Simulation summary

r²SCAN predicts that intermetallic Ni4Rh in I4/mmm has a density of 9.90 g/cm³, an energy above competing phases of 30 meV/atom, a cohesive energy of 4.78 eV/atom and a states at Fermi level of 1.11 per eV per atom.
r²SCAN predicts that elpasolite-type Rb2NaAlF6 has a volume of 14.2 Å³ per atom.
r²SCAN predicts that intermetallic Fe3Pd4Cu in P4/mmm has a density of 10.02 g/cm³, an energy above competing phases of 21 meV/atom, a cohesive energy of 4.40 eV/atom and a states at Fermi level of 0.59 per eV per atom.
the RPA on a reaction (on r2SCAN's orbitals, with some energies from r2SCAN) predicts that rubidium potassium magnesium hydride (Rb2KMg3H9) in P6_3/mmc (reaction: emptying_H2) (remark: from its rivals) has a mean energy to give off all its H2 by the RPA of 1.19 eV per molecule.
r²SCAN gives the intermetallic FeCo4(121) surface in I4/m a work function of 4.87 eV.
In experiments on C4H12NBr (P4/nmm), the volume is 8.89 Å³/atom (150 K, diffraction). r2SCAN+rVV10 gives C4H12NBr in P4/nmm a volume of 8.5 Å³ per atom.
r²SCAN gives the cubic indium digermanate(211) surface an ionization energy of 6.12 eV.
As measured, Fe3RhN (Pm-3m) has a net moment of 1.66 μB/atom (from the saturation magnetisation). r²SCAN gives antiperovskite Fe3RhN a largest atomic moment of 2.74 μB, a magnetisation of 1.98 T, a size of the spin polarisation at Fermi level of 78 % and a lead of parallel spins over the best other order of 116 meV per magnetic atom.
r2SCAN+rVV10 gives ordered In0.75Ga0.25Bi in P-43m a magnetic moment of 0.00 μB per atom.
the RPA on formation and cohesion (on r2SCAN's orbitals) predicts that Be2TeSe in I-42d has a cohesive energy by the RPA of 3.52 eV per atom and a formation energy by the RPA of -0.78 eV per atom.
r²SCAN gives Ba2SrTeO6 in R-3 a density of 6.12 g/cm³, an energy above competing phases of -45 meV/atom and a cohesive energy of 5.08 eV/atom.
r²SCAN predicts that the TiVGeC(10-10) surface in P-3m1 has a work function of 4.03 eV.
r2SCAN+U predicts that barium chromium fluoride (BaCrF7) in P2_1/c has a formation energy of -2.96 eV per atom.
PBEsol+DMFT at 600 K with a fixed double counting, paramagnetic gives intermetallic Fe4Ni in Fmmm a paramagnet's gap by DMFT of 0.0 eV, a largest instantaneous local moment along one axis by DMFT of 2.50 μB and a paramagnet's largest lasting local moment along one axis by DMFT of 2.08 μB.
r2SCAN+rVV10 predicts that Bi5In2O12 in C2/m has a density of 8.96 g/cm³, an energy above competing phases of 77 meV/atom, a cohesive energy of 4.06 eV/atom and a states at Fermi level of 0.32 per eV per atom.
r²SCAN predicts that sodium magnesium bromide (Na2MgBr4) in Cmmm has a volume of 28.6 Å³ per atom.